Computed values

| formula | symmetry | system | measured | functional | remark | result |
|---|---|---|---|---|---|---|
| I3K2Na | No. 12 | - | - | DFT (PBEsol) | - | volume per atom 39 Å3/atom |
| NbPt2 | No. 139 | - | - | r2SCAN+SOC | - | ΔEf -0.7 eV per atom |
| L12 CoPd3 | - | - | CoPd3 (phase not stated): ordered moment 2 μB (for Co, neutron diffraction) | MVS | - | average DOS within approximately ±0.2 eV of the Fermi level 1.536 states/eV per atom; spin polarization around the Fermi energy -82.17 %; highest spin moment of any atom 2.319 μ_B |
| AgBa2Si | No. 160 | - | - | r2SCAN+SOC | - | ΔEf -0.4 eV per atom |
| ScHfP2 | P4/mmm | - | - | r2SCAN meta-GGA | - | volume per atom 18 Å3/atom |
| ilmenite-type O3TiZn | No. 148 | +0.75% uniaxial strain parallel to [0001] | - | r2SCAN+D3(BJ)-ATM | - | strain energy Es 0.403 meV/atom; applied uniaxial stress (σ > 0 for tension) 1.679 GPa |
| AlB6N4P3 | No. 160 | biaxially strained by +3% in the (0001) plane, cell otherwise fixed | - | HSE06 hybrid DFT | - | calculated bandgap energy 0.9 eV |
| tetragonal CaO4W | - | +1% uniaxial strain parallel to [001] | unstrained CaO4W (I41/a): volume 13.04 Å³/atom (298 K, diffraction) | MACE-MPA-0 (machine-learned potential) | - | volume per atom 14 Å3/atom |
| O6SnV2 | No. 15 | - | - | r2SCAN meta-GGA | - | volume per atom 11 Å3/atom |
| ordered Ba0.5Sr0.5SnN2 | No. 82 | +1% uniaxial strain parallel to [110] | - | r2SCAN meta-GGA | - | strain energy Es 0.240 meV/atom; applied uniaxial stress (σ > 0 for tension) 0.447 GPa |
| BaF5La | No. 15 | - | - | DFT (PBEsol) | without LO-TO splitting | highest Γ-point phonon frequency 419 cm⁻¹ |
| Cu2Sb | No. 225 | - | - | DFT-LDA | - | average DOS within approximately ±0.2 eV of the Fermi level 0.345 states/eV per atom; avg. Fermi velocity vF 9.655 10⁵ m/s |
| Hf2RhNi | P4/mmm | - | - | MS-PBEl | - | ΔEf -0.6 eV per atom |
| BiPSc2 | No. 194 | at a pressure of 1 GPa | - | HSE06 hybrid DFT | - | calculated bandgap energy 0.0 eV |
| Cl6RbRe | No. 148 | fixed CsReCl6 cell | - | DFT (PBEsol) | - | average DOS within approximately ±0.2 eV of the Fermi level 0.598 states/eV per atom; spin polarization around the Fermi energy 99.99 %; highest spin moment of any atom 1.255 μ_B |
| ordered In0.8Al0.2P0.2As0.8 | No. 44 | +3% uniaxial strain parallel to [100] | - | HSE06 hybrid DFT | without LO-TO splitting | highest Γ-point phonon frequency 348 cm⁻¹ |